Calculated properties

Calculations on Mg3Al2O6 (R3m) with rigid-ion Morse (force field) yield a Hill-averaged shear modulus GH of 31.09 GPa, a Hill-averaged Young's modulus of 87.97 GPa, an elastic modulus C11 of 216.4 GPa, an elastic modulus C12 of 184.4 GPa, an elastic modulus C13 of 113.7 GPa and an elastic modulus C33 of 292.8 GPa.
With PET-OMAD-S (machine-learned potential), we obtain for ordered Ge0.9Sn0.1 (R3m) a Hill-averaged shear modulus GH of 33.79 GPa, a Hill-averaged Young's modulus of 85.10 GPa, an elastic modulus C11 of 108.4 GPa, an elastic modulus C12 of 35.21 GPa, an elastic modulus C13 of 30.95 GPa and an elastic modulus C33 of 119.2 GPa.
With PET-MAD-S 1.6 (machine-learned potential), we obtain for Sn3SSe2 (Immm) a Hill-averaged shear modulus GH of 15.75 GPa, a Hill-averaged Young's modulus of 42.85 GPa, a Poisson's ratio (Hill) of 0.361, a longitudinal wave velocity of the polycrystalline aggregate of 3.561 km s⁻¹, a speed of sound (shear waves, polycrystal) of 1.662 km s⁻¹ and a θD^el of 186.8 K.
Experimentally, PbS (Fm-3m) has a shear modulus of 27.9 GPa (isotropic average of measured elastic constants). Experimentally, PbS (cubic, Fm-3m) has a Young's modulus of 84 GPa (polycrystal, 293 K). Calculations on lead sulfide (PbS) (I4/mmm) with rev-vdW-DF2 yield a Hill-averaged shear modulus GH of 31.75 GPa, a Hill-averaged Young's modulus of 80.28 GPa, an elastic modulus C11 of 141.2 GPa, an elastic modulus C12 of 14.58 GPa, an elastic modulus C44 of 19.38 GPa and an energy relative to the rock-salt phase of 1.70 meV/atom.
With PET-OMat-S (machine-learned potential), we obtain for HfTi2N3 (C2/c) a Hill-averaged shear modulus GH of 136.6 GPa, a Hill-averaged Young's modulus of 347.4 GPa, a highest zone-center phonon frequency of the computed cell of 635.4 cm^-1, an energy per atom referenced to the Immm atomic arrangement of 2.797 meV/atom, a Poisson's ratio (Hill) of 0.272 and a longitudinal wave velocity of the polycrystalline aggregate of 7.192 km s⁻¹.
Calculations on PTaF8 (Cmmm) with PET-MAD-S 1.6+D3(BJ) (machine-learned potential) yield a Hill-averaged shear modulus GH of 8.30 GPa and a Hill-averaged Young's modulus of 20.90 GPa.
With MACE-MPA-0 (machine-learned potential), we obtain for Ag3Li3Ga2 (P-6m2) a Hill-averaged shear modulus GH of 20.07 GPa, a Hill-averaged Young's modulus of 53.31 GPa, an elastic modulus C11 of 75.77 GPa, an elastic modulus C12 of 48.90 GPa, an elastic modulus C13 of 29.04 GPa and an elastic modulus C33 of 99.67 GPa.
With PBEsol, we obtain for LiLaCdP2 (Pmmm) a Hill-averaged shear modulus GH of 39.30 GPa, a Hill-averaged Young's modulus of 99.41 GPa, a Poisson's ratio (Hill) of 0.265, a longitudinal wave velocity of the polycrystalline aggregate of 4.704 km s⁻¹, a speed of sound (shear waves, polycrystal) of 2.661 km s⁻¹ and a θD^el of 329.3 K.
With SevenNet-l3i5 (machine-learned potential), we obtain for Cs2FeCl4 (I4/mmm) a Hill-averaged shear modulus GH of 4.83 GPa, a Hill-averaged Young's modulus of 13.27 GPa, an elastic modulus C11 of 32.16 GPa, an elastic modulus C12 of 9.67 GPa, an elastic modulus C13 of 10.35 GPa and an elastic modulus C33 of 31.67 GPa.
With PET-OMAD-S (machine-learned potential), we obtain for ordered Hf0.5Zr0.5N (P3m1) a Hill-averaged shear modulus GH of 148.6 GPa, a Hill-averaged Young's modulus of 368.3 GPa, a highest zone-center phonon frequency of the computed cell of 635.0 cm^-1, an energy relative to the P-6m2 ordering with 25% unlike pairs of 0.042 meV/atom, a Poisson's ratio (Hill) of 0.239 and a longitudinal wave velocity of the polycrystalline aggregate of 6.361 km s⁻¹.
Calculations on LiPSe2 (C2/m) with PET-OMat-S (machine-learned potential) yield a Hill-averaged shear modulus GH of 12.81 GPa, a Hill-averaged Young's modulus of 31.15 GPa, a total energy with respect to the Cc structure of 19.30 meV/atom, a Poisson's ratio (Hill) of 0.216, a longitudinal wave velocity of the polycrystalline aggregate of 3.064 km s⁻¹ and a speed of sound (shear waves, polycrystal) of 1.845 km s⁻¹.
With GFN1-xTB (tight binding), we obtain for PbRu3O8 (C2/m) a Hill-averaged shear modulus GH of 58.35 GPa, a Hill-averaged Young's modulus of 152.2 GPa, a Poisson's ratio (Hill) of 0.305, a longitudinal wave velocity of the polycrystalline aggregate of 5.269 km s⁻¹, a speed of sound (shear waves, polycrystal) of 2.793 km s⁻¹ and a θD^el of 408.1 K.
Calculations on SrPbHf2O6 (P4/mmm) with PBEsol yield a Hill-averaged shear modulus GH of 98.52 GPa, a Hill-averaged Young's modulus of 249.6 GPa, an elastic modulus C11 of 364.1 GPa, an elastic modulus C12 of 85.59 GPa and an elastic modulus C13 of 85.17 GPa.
Calculations on ordered AlSb0.25P0.75 (P-43m) with PBE+D3(BJ) yield a Hill-averaged shear modulus GH of 41.59 GPa, a Hill-averaged Young's modulus of 105.6 GPa, an elastic modulus C11 of 114.0 GPa, an elastic modulus C12 of 57.62 GPa and an elastic modulus C44 of 54.01 GPa.
Calculations on FeIr3 (Pm-3m) with PET-OMat-S (machine-learned potential) (remark: not the ground state) yield a Hill-averaged shear modulus GH of 160.1 GPa, a Hill-averaged Young's modulus of 353.8 GPa, an elastic modulus C11 of 300.1 GPa, an elastic modulus C12 of 73.92 GPa, an elastic modulus C44 of 202.1 GPa and a Poisson's ratio (Hill) of 0.105.
Calculations on Y2GeHfO7 (Cm) with PBE yield a Hill-averaged shear modulus GH of 40.50 GPa, a Hill-averaged Young's modulus of 108.5 GPa, a Poisson's ratio (Hill) of 0.340, a longitudinal wave velocity of the polycrystalline aggregate of 5.625 km s⁻¹ and a speed of sound (shear waves, polycrystal) of 2.770 km s⁻¹.
Calculations on TiMoCo6 (P4/mmm) with EAM (force field) yield a Hill-averaged shear modulus GH of 47.17 GPa, a Hill-averaged Young's modulus of 128.3 GPa, an elastic modulus C11 of 260.7 GPa, an elastic modulus C12 of 60.84 GPa, an elastic modulus C13 of 140.7 GPa and an elastic modulus C33 of 167.5 GPa.
With MACE-MPA-0 (machine-learned potential), we obtain for Al2PN (P-4m2) (same cell size and shape as Ga2PN) a Hill-averaged shear modulus GH of 46.92 GPa, a Hill-averaged Young's modulus of 118.6 GPa, an elastic modulus C11 of 126.7 GPa, an elastic modulus C12 of 40.51 GPa, an elastic modulus C13 of 72.71 GPa and an elastic modulus C33 of 141.1 GPa.
With PBE, we obtain for Ga4P2AsSb (Amm2) a Hill-averaged shear modulus GH of 39.87 GPa, a Hill-averaged Young's modulus of 98.40 GPa, a Poisson's ratio (Hill) of 0.234, a Vickers hardness HV from an empirical formula of 6.020 GPa, a longitudinal wave velocity of the polycrystalline aggregate of 4.942 km s⁻¹ and a speed of sound (shear waves, polycrystal) of 2.912 km s⁻¹.
With MACE-MPA-0 (machine-learned potential), we obtain for IrCoSi2 (Pmc21) a Hill-averaged shear modulus GH of 86.06 GPa, a Hill-averaged Young's modulus of 223.8 GPa, a Poisson's ratio (Hill) of 0.301, a longitudinal wave velocity of the polycrystalline aggregate of 5.550 km s⁻¹, a speed of sound (shear waves, polycrystal) of 2.963 km s⁻¹ and a θD^el of 418.9 K.
Calculations on SrAgSeBr (P4/nmm) with PET-MAD-S 1.6 (machine-learned potential) yield a Hill-averaged shear modulus GH of 13.35 GPa, a Hill-averaged Young's modulus of 35.69 GPa, an elastic modulus C11 of 62.13 GPa, an elastic modulus C12 of 27.75 GPa, an elastic modulus C13 of 27.40 GPa and an elastic modulus C33 of 43.10 GPa.
Calculations on ordered Hg0.25Zn0.75S0.75Se0.25 (P3m1) with MACE-MPA-0 (machine-learned potential) yield a Hill-averaged shear modulus GH of 24.65 GPa, a Hill-averaged Young's modulus of 65.01 GPa, an elastic modulus C11 of 91.89 GPa, an elastic modulus C12 of 46.68 GPa, an elastic modulus C13 of 36.15 GPa and an elastic modulus C33 of 116.4 GPa.
In the lab, BaTiO3 (P4mm) shows a shear modulus of 38 GPa (ceramic, 298 K, about 99% dense, ultrasonic), a Young's modulus of 110 GPa (298 K, poled ceramic), a Poisson's ratio of 0.31 (ceramic, density 5.5 g/cm3) and a longitudinal speed of sound of 5.47 km/s (thickness mode of piezoelectric plate). With PBEsol, we obtain for rhombohedral BaTiO3 (R3m) a Hill-averaged shear modulus GH of 59.79 GPa, a Hill-averaged Young's modulus of 154.4 GPa, a total energy with respect to the Amm2 structure of -0.27 meV/atom, a Poisson's ratio (Hill) of 0.291 and a longitudinal wave velocity of the polycrystalline aggregate of 5.768 km s⁻¹.
With MACE-MPA-0 (machine-learned potential), we obtain for PbSi5Ge6 (Cm) a Hill-averaged shear modulus GH of 32.55 GPa and a Hill-averaged Young's modulus of 83.70 GPa.
Calculations on YGa2AlN4 (P2/m) with LDA yield a Hill-averaged shear modulus GH of 110.0 GPa, a Hill-averaged Young's modulus of 277.2 GPa, a Poisson's ratio (Hill) of 0.261, a longitudinal wave velocity of the polycrystalline aggregate of 7.348 km s⁻¹ and a speed of sound (shear waves, polycrystal) of 4.181 km s⁻¹.
Calculations on Al2TaNbO8 (Cm) with PET-OMat-S (machine-learned potential) yield a Hill-averaged shear modulus GH of 77.80 GPa, a Hill-averaged Young's modulus of 203.6 GPa, a Poisson's ratio (Hill) of 0.308, a longitudinal wave velocity of the polycrystalline aggregate of 7.355 km s⁻¹, a speed of sound (shear waves, polycrystal) of 3.872 km s⁻¹ and a θD^el of 560.6 K.
Calculations on TiGe (F-43m) (same cell size and shape as SnGe) with LDA yield a Hill-averaged shear modulus GH of 3.10 GPa, a Hill-averaged Young's modulus of 9.03 GPa, an elastic modulus C11 of 36.54 GPa, an elastic modulus C12 of 32.51 GPa and an elastic modulus C44 of 4.14 GPa.
With PET-OMat-S (machine-learned potential), we obtain for ZrMo3N4 (Cmmm) a Hill-averaged shear modulus GH of 68.22 GPa, a Hill-averaged Young's modulus of 189.8 GPa, a Poisson's ratio (Hill) of 0.391, a longitudinal wave velocity of the polycrystalline aggregate of 6.671 km s⁻¹, a speed of sound (shear waves, polycrystal) of 2.824 km s⁻¹ and a θD^el of 433.3 K.
With LDA, we obtain for ordered InP0.5Sb0.5 (P-4m2) (remark: doubtful) a Hill-averaged shear modulus GH of 25.35 GPa, a Hill-averaged Young's modulus of 66.15 GPa, an elastic modulus C11 of 93.86 GPa, an elastic modulus C12 of 31.29 GPa, an elastic modulus C13 of 44.05 GPa and an elastic modulus C33 of 81.21 GPa.
With PET-MAD-S 1.6 (machine-learned potential), we obtain for YIn2N3 (P-3m1) a Hill-averaged shear modulus GH of 95.87 GPa, a Hill-averaged Young's modulus of 241.4 GPa, an elastic modulus C11 of 322.1 GPa, an elastic modulus C12 of 103.6 GPa, an elastic modulus C13 of 82.36 GPa and an elastic modulus C33 of 322.4 GPa.
Calculations on GeZr2O6 (C222) with rigid-ion Morse (force field) yield a Hill-averaged shear modulus GH of 7.88 GPa, a Hill-averaged Young's modulus of 22.93 GPa, a Poisson's ratio (Hill) of 0.456, a longitudinal wave velocity of the polycrystalline aggregate of 5.968 km s⁻¹, a speed of sound (shear waves, polycrystal) of 1.701 km s⁻¹ and a θD^el of 200.8 K.
Calculations on KLaHf2O6 (P4/mmm) with PBE yield a Hill-averaged shear modulus GH of 90.23 GPa, a Hill-averaged Young's modulus of 228.2 GPa, an elastic modulus C11 of 307.4 GPa, an elastic modulus C12 of 67.51 GPa and an elastic modulus C13 of 92.68 GPa.